First-principles data

Li2Mg4CoAu (space group R-3m, rhombohedral), (11-20) facet, d_slab = 11.3 Å; r²SCAN; DOS within ~0.2 eV of E_F 0.537 states/eV per atom
zinc-blende InP (space group F-43m, cubic), (110) facet, d_slab = 8.3 Å; GGA-PBE; specific surface energy 0.6 J/m²; vs measured: surface energy 0.86 J/m² (single crystal, (110) face, indentation bend fracture)
MoSTe (space group Cm); rVV10; calculated minimum direct band gap 1.125 eV
IrPd2 (space group Cmmm, orthorhombic), (010) facet, d_slab = 5.8 Å; GGA-PBEsol; vacuum work function 5.4 eV
InBSbAs (space group P3m1, trigonal); GGA-PBE; lattice parameter a 4.001 Å; lattice parameter c 6.837 Å
MgZn4O5 (space group I4/mmm, tetragonal), copper replacing zinc (site 2 of 2), 1-in-20 replacement; r2SCAN+rVV10 (remark: doubtful: it includes the strain energy of another functional's geometry); substitution energy E_sub 2.1 eV
ZrHfO4 (space group I-4m2), (100) surface, 4.0 Å film; GGA-PBEsol; VBM depth below vacuum 7.4 eV
InGaAl2N4 (space group Cm, monoclinic), (010) facet, d_slab = 6.4 Å; GGA-PBEsol; average nearest-neighbour interatomic distance 1.874 Å; distance between the top and bottom atomic planes of the slab 5.169 Å; minimum nearest-neighbour distance 1.802 Å
Co (space group Fm-3m); GGA-PBEsol; DOS within ~0.4 eV of E_F 1.133 states/eV per atom; near-E_F spin polarization -62.22 %; largest local magnetic moment (spin contribution) 1.630 Bohr magnetons; vs measured: Co (cubic close-packed (fcc), nanocrystalline, Fm-3m): ordered moment 1.8 μB (film, 21.6 nm, for Co, 300 K, SQUID magnetometry)
CrTe, slab model of the (10-10) surface, roughly 10 Å in thickness, outermost Te sites occupied by Se; LDA (VWN); DOS within ~0.2 eV of E_F 0.693 states/eV per atom; near-E_F spin polarization 36.86 %; largest local magnetic moment (spin contribution) 3.429 Bohr magnetons
Ga3PAs2 (space group P6_3mc, hexagonal), (10-10) facet, d_slab = 3.4 Å; HSE06@PBE; calculated minimum direct band gap 2.631 eV
Li2TaNbO6 (space group R3, rhombohedral); GGA-PBE; static dielectric constant ε_0 41
Fe2Sc3InS8 (space group R-3m, rhombohedral); MACE-MPA-0 (machine-learned potential); G_H 22.70 GPa; Young's modulus (Voigt–Reuss–Hill average) 62.21 GPa; max. Γ phonon freq. (computed cell) 318.6 cm⁻¹; mixing energy relative to FeIn2S4 and FeSc2S4 in the Fd-3m structure 16.13 meV/atom; Poisson's ratio ν_H in the Hill approximation 0.370; longitudinal sound velocity v_l (polycrystalline) 5.623 km/s
Pb4SnTe5 (space group R-3m, rhombohedral), (11-20) facet, d_slab = 9.1 Å; GGA-PBEsol; VBM depth below vacuum 4.7 eV
InAg3O2 (space group Pmma, orthorhombic); GGA-PBE; volume 20 Å³ per atom
Mg6S4TeSe (space group P3, trigonal); GGA-PBEsol; G_H 15.75 GPa; Young's modulus (Voigt–Reuss–Hill average) 42.89 GPa; max. Γ phonon freq. (computed cell) 351.8 cm⁻¹; mixing energy relative to Mg3S2Se and Mg3S2Te in the P31m structure -1.150 meV/atom
Pt3PdGe2Si2 (space group Pm, monoclinic), neutral germanium vacancy (next to 1 Pd, 5 Pt and 2 Si), cell size N_atoms = 32; r²SCAN; DOS within ~0.4 eV of E_F 0.229 states/eV per atom
BiSbTe3 (space group C2/m, monoclinic); PET-OMAD-S+D3(BJ) (machine-learned potential); volume 31 Å³ per atom
MoReSe2S2, nanosheet; GGA-PBEsol; average nearest-neighbour interatomic distance 2.418 Å; thickness between the outermost atoms 3.636 Å; lattice parameter a 6.260 Å; length of lattice vector b 6.375 Å; average distance between S and its 3 nearest neighbours 2.392 Å; average distance between Se and its 3 nearest neighbours 2.529 Å
InGaSb2 (space group P3m1), (11-20) surface, 4.5 Å film; r2SCAN+rVV10; electron affinity 3.8 eV
GeSi4C4Sn (space group P3m1, trigonal), neutral carbon vacancy (site 3 of 4), cell size N_atoms = 30; GGA-PBEsol; DOS within ~0.4 eV of E_F 0.161 states/eV per atom
MoNi (space group P4/nmm, tetragonal), (100) facet, d_slab = 11.0 Å; GGA-PBE; DOS within ~0.2 eV of E_F 0.983 states/eV per atom
SnGeTe2 (space group Cm, monoclinic), (010) facet, d_slab = 4.3 Å; GGA-PBEsol; average nearest-neighbour interatomic distance 2.803 Å; distance between the top and bottom atomic planes of the slab 2.258 Å; minimum nearest-neighbour distance 2.755 Å
willemite-II Si3N4, aluminum replacing silicon, 1-in-12 replacement; GGA-PBE; substitution energy E_sub 0.9 eV